{"formula": "NiPt2Fe", "sg": "Pmmm", "case": "-2.4% strain applied along the [001] axis", "xc": "MACE-MPA-0 (machine-learned potential)", "atomic volume [Å3/atom]": 14}
{"formula": "ordered Cd0.5Hg0.5S0.5Se0.5", "sg": "Pmm2", "xc": "r²SCAN", "ΔE_f [eV atom⁻¹]": -0.5}
{"formula": "SnZr3Ba4O12", "sg": "P4/mmm", "case": "+1% (001) biaxial strain", "xc": "GGA-PBEsol", "atomic volume [Å3/atom]": 15}
{"formula": "Ba2TiPbO6", "sg": "P4/mmm", "case": "at 2.5 GPa", "xc": "MACE-MPA-0 (machine-learned potential)", "atomic volume [Å3/atom]": 14}
{"formula": "AgC12", "sg": "P6/mmm", "xc": "LDA", "atomic volume [Å3/atom]": 11}
{"formula": "33R-SiC", "sg": "R3m", "case": "-3% uniaxial strain along [1-100]", "xc": "LDA", "atomic volume [Å3/atom]": 10, "lab value": "unstrained SiC (P3m1): volume 10.34 Å³/atom (diffraction)"}
{"formula": "ordered GaP0.4As0.4Sb0.2", "sg": "R3m", "xc": "GFN1-xTB (tight binding)", "atomic volume [Å3/atom]": 24}
{"formula": "ordered Sb2Se1.5Te1.5", "case": "2D sheet, biaxially strained in plane by -1.5%", "xc": "HSE06@PBE", "IP [eV]": 5.0}
{"formula": "ZrSnSe4", "case": "2D sheet", "xc": "GGA-PBEsol", "nearest-neighbor distance averaged over all atoms [Å]": 2.682, "thickness excluding van der Waals radii [Å]": 3.196, "lattice parameter along the a axis [Å]": 3.712, "b-axis lattice constant [Å]": 6.671, "average of the 6 shortest interatomic distances from the Sn site [Å]": 2.718}
{"formula": "FeB-type YNi", "sg": "Pnma", "xc": "GGA-PBEsol", "atomic volume [Å3/atom]": 19, "lab value": "volume 20.34 Å³/atom (diffraction)"}
{"formula": "ordered InSe0.75S0.25", "sg": "P3m1", "case": "+2% (0001) biaxial strain", "xc": "MACE-MPA-0+D3(BJ) (machine-learned potential)", "atomic volume [Å3/atom]": 30}
{"formula": "SnTi2CaO6", "sg": "Fm-3m", "xc": "LDA", "effective mass of electrons [m_0]": 0.54}
{"formula": "Hf3W3Al2C4", "sg": "P3m1", "xc": "SevenNet-l3i5 (machine-learned potential)", "remark": "without LO-TO splitting", "maximum zone-center phonon frequency (no LO-TO splitting) [cm⁻¹]": 630}
{"formula": "Al6Co2Ir", "sg": "P4/mmm", "case": "pressurized to 4 GPa", "xc": "GGA-PBE", "DOS near E_F (about ±0.2 eV) [states/eV per atom]": 0.400}
{"formula": "Hf3Nb3Al2C4", "sg": "P-3m1", "case": "+0.75% uniaxial strain along [0001]", "xc": "GGA-PBE", "lattice parameter along the a axis [Å]": 3.209, "unit-cell edge length c [Å]": 19.52, "density [g/cm3]": 8.740, "nearest-neighbor distance averaged over all atoms [Å]": 2.339, "distance from niobium to the closest atom in its first coordination shell [Å]": 2.188, "distance from Nb to its farthest first-shell neighbor [Å]": 2.274}
{"formula": "CoPt2Ni3", "sg": "Cm", "case": "+1.6% biaxial strain in the (100) plane", "xc": "GGA-PBEsol", "distance from Pt to its farthest first-shell neighbor [Å]": 2.703, "strain perpendicular to the (100) plane [%]": -1.986}
{"formula": "ordered In0.2Ga0.8As0.5Sb0.5", "sg": "Cm", "case": "+1% (001) biaxial strain", "xc": "PET-OMat-S (machine-learned potential)", "atomic volume [Å3/atom]": 28}
{"formula": "wurtzite ZnS", "sg": "P6_3mc", "xc": "GGA-PBEsol", "atomic volume [Å3/atom]": 20, "lab value": "volume 19.81 Å³/atom (diffraction)"}
{"formula": "CuNaI2", "sg": "P4/mmm", "xc": "GGA-PBE", "ΔE_f [eV atom⁻¹]": -0.6}
{"formula": "PtCo3GeSi3", "sg": "Pm", "xc": "GGA-PBEsol", "density [g/cm3]": 8.723, "nearest-neighbor distance averaged over all atoms [Å]": 2.301, "lattice parameter along the a axis [Å]": 5.258, "b-axis lattice constant [Å]": 3.216, "unit-cell edge length c [Å]": 5.952, "conventional-cell β [°]": 90.35}
{"formula": "Al2GaN2P", "sg": "P2_1", "xc": "GGA-PBE", "effective mass of electrons [m_0]": 0.23}
{"formula": "Y2LaN3", "sg": "P-3m1", "xc": "GGA-PBEsol", "density [g/cm3]": 6.405, "nearest-neighbor distance averaged over all atoms [Å]": 2.476, "lattice parameter along the a axis [Å]": 3.517, "unit-cell edge length c [Å]": 8.682, "average of the 6 shortest interatomic distances from the La site [Å]": 2.569}
{"formula": "Ag5PS4Cl2", "sg": "Amm2", "xc": "PET-MAD-S 1.6 (machine-learned potential)", "ΔE_f [eV atom⁻¹]": -0.4}
{"formula": "ordered Hf0.25Zr0.25Ti0.5Si", "sg": "Pmmm", "case": "pressurized to 10 GPa", "xc": "r²SCAN", "distance from Ti to its farthest first-shell neighbor [Å]": 2.835, "volume change [%]": -7.268}
{"formula": "Ag7InO4", "sg": "R-3m", "xc": "r²SCAN", "effective mass of electrons [m_0]": 0.31}
{"formula": "SrLi2SiO4", "sg": "P3_121", "case": "+3.38% shear deformation between [11-20] and [1-100]", "xc": "PET-OMat-S+D3(BJ) (machine-learned potential)", "ΔE vs. the undeformed cell [meV per atom]": 2.338, "shear stress τ [GPa]": 1.985}
{"formula": "Al2TaTi5C4", "sg": "P3m1", "case": "+2.4% (0001) biaxial strain", "xc": "r²SCAN", "lattice parameter along the a axis [Å]": 3.156, "unit-cell edge length c [Å]": 18.40, "density [g/cm3]": 5.465, "nearest-neighbor distance averaged over all atoms [Å]": 2.262, "distance from aluminum to the closest atom in its first coordination shell [Å]": 2.884, "distance from Al to its farthest first-shell neighbor [Å]": 3.156}
{"formula": "CaCu5-type LaNi5", "sg": "P6/mmm", "case": "+1.5% biaxial strain in the (11-20) plane", "xc": "PET-OMat-S (machine-learned potential)", "ΔE vs. the undeformed cell [meV per atom]": 4.142, "mean in-plane stress σ_∥ (positive = tensile) [GPa]": 3.058}
{"formula": "MoS2", "case": "2D sheet, lattice fixed to that of TaS2", "xc": "GGA-PBEsol", "electron affinity [eV]": 5.0}
{"formula": "ordered LaTa0.5Nb0.5O4", "sg": "P2", "case": "+1% [001] uniaxial strain, lateral dimensions fixed", "xc": "GGA-PBEsol", "nearest-neighbor distance averaged over all atoms [Å]": 2.004, "distance from niobium to the closest atom in its first coordination shell [Å]": 1.856, "distance from Nb to its farthest first-shell neighbor [Å]": 2.241}
{"formula": "Sn2PbCaO6", "sg": "Amm2", "xc": "GGA-PBE", "distance from Pb to its farthest first-shell neighbor [Å]": 2.769}
{"formula": "HgMoTa2", "sg": "Fm-3m", "xc": "PET-MAD-S 1.6 (machine-learned potential)", "ΔE_f [eV atom⁻¹]": 0.3}